Calculations on 2H-SiC (P63mc) (-1.5% biaxial strain in the (0001) plane) with GGA-PBE yield a volume of 10.2 Å³ per atom. When unstrained SiC (P63mc) is measured, the volume is 10.34 Å³/atom (diffraction).
With PET-OMat-S (machine-learned potential), we obtain for CeFeCoP2 (I-4m2) a volume of 14.9 Å³ per atom.
Calculations on Li₄CaCdSn₂ (R3̄m, #166) with MACE-MPA-0 (machine-learned potential) yield a volume of 20.6 Å³ per atom.
Calculations on GeBi₂S₂Te₂ (I4̄m2, #119) with GGA-PBE yield a volume of 28.7 Å³ per atom.
Calculations on W₂MoCrN₄ (P3m1, #156) ((101̄0)-plane biaxial strain: -1%) with SevenNet-0 (machine-learned potential) yield a volume of 9.9 Å³ per atom.
Calculations on In₅Al₂NAs₆ (Imm2, #44) with GGA-PBE yield a volume of 25.8 Å³ per atom.
With rev-vdW-DF2, we obtain for TaAs (I41md) a volume of 17.5 Å³ per atom.
Calculations on Pb₂SnSe₃ (Cmcm, #63) with GGA-PBEsol yield a volume of 27.7 Å³ per atom.